NaAlSeS (space group Cc)
functional: r2SCAN, of the electrons alone, at long wavelengths
birefringence: 0.051
refractive index: 2.024

Ag2HgSiSe4 (space group Pc)
functional: r2SCAN+rVV10
mean electron effective mass: 0.12 m_e

NaTlS2 (space group I41/amd)
functional: DFT (r2SCAN)
density: 5.33 g/cm³
energy above competing phases: 7 meV/atom
cohesive energy: 2.95 eV/atom

RbVB2O6 (space group Pmn21)
functional: hybrid DFT (HSE06)
theoretical least direct gap: 3.97 eV

CsRbMoSe4 (space group Pnma)
functional: DFT (r2SCAN)
electronic permittivity by r2SCAN: 5.09

BaPb2P2 (space group R3m)
functional: DFT (r2SCAN)
net magnetic moment: 0.0 μB/atom

cubic TiS2 (space group Fd-3m)
functional: hybrid DFT (HSE06)
theoretical band gap: 0.2 eV
expt.: TiS2 (CdI2 type, P-3m1): band gap = 0.3 eV (single crystal)

CaCdO2 (space group I41/amd), start: r²SCAN
functional: GW (G₀W₀@r2SCAN)
theoretical band gap: 2.8 eV
expt.: Cd0.5Ca0.5O (alloy, Fm-3m): optical gap = 2.83 eV

Tl3MoH5TeO9 (space group P1)
functional: r2SCAN+rVV10
net magnetic moment: 0.0 μB/atom

Na2(H2O2)2(O2) (space group C2/m)
functional: HSE06, of the electrons alone, at long wavelengths
birefringence: 0.033
refractive index: 1.372

Rb2S (space group Pnma)
functional: hybrid DFT (HSE06)
theoretical least direct gap: 3.12 eV

Na6SnSb (space group P-6m2)
functional: DFT (r2SCAN)
root-mean-square Fermi velocity: 3.84 10⁵ m/s
ratio of the middle to the lowest plasma frequency: 6.0

Nb3As2Se5 (space group P42/mnm)
functional: DFT (r2SCAN)
density: 7.12 g/cm³
energy above competing phases: 67 meV/atom
cohesive energy: 4.55 eV/atom

BaI2 (space group P-62m)
functional: DFT (r2SCAN)
electronic permittivity: 4.05
lowest optical vibration at Γ: 32 cm⁻¹
highest vibration at Γ, with the longitudinal shift: 125 cm⁻¹
mean frequency of the polar vibrations: 42 cm⁻¹

Lu2TeS2 (space group R-3m)
functional: DFT (r2SCAN)
volume: 28 Å³/atom

BaCuH3 (space group Pm-3m)
functional: DFT (r2SCAN)
volume: 12 Å³/atom